Simulation summary

Cu3In in Immm; PBEsol; atomic volume: 13.6 Å³/atom
MgIrZn2 in Fmmm; PET-OMAD-S (machine-learned potential); atomic volume: 14.2 Å³/atom
Al3InP4 in No. 25; vdW-DF3-opt2; atomic volume: 21.8 Å³/atom
Au6GeBi2 in P-3m1; PET-OMAD-S (machine-learned potential); atomic volume: 20.0 Å³/atom
RbCuZnS2 in Cmme; PET-MAD-S 1.6 (machine-learned potential); atomic volume: 23.2 Å³/atom
Ni3RuY4 in No. 123; PET-OMat-S (machine-learned potential); atomic volume: 19.4 Å³/atom
lithium chloride in No. 136; r²SCAN+D4; atomic volume: 21.0 Å³/atom; vs expt.: LiCl (Fm-3m): volume 17.00 Å³/atom (diffraction)
MoS3SeTe2W2 in No. 8; rev-vdW-DF2; atomic volume: 20.8 Å³/atom
alpha-gallium sesquioxide; PBEsol; atomic volume: 9.7 Å³/atom; vs expt.: Ga2O3 (C2/m): volume 10.44 Å³/atom (273 K, diffraction)
InRh4Sn6 in No. 121; PBEsol; atomic volume: 20.7 Å³/atom
MgZn3SeSTe2 in C2; PBEsol; atomic volume: 25.1 Å³/atom
ZrPo in P63/mmc; PET-MAD-S 1.6 (machine-learned potential); atomic volume: 25.9 Å³/atom; vs expt.: volume 24.30 Å³/atom (diffraction)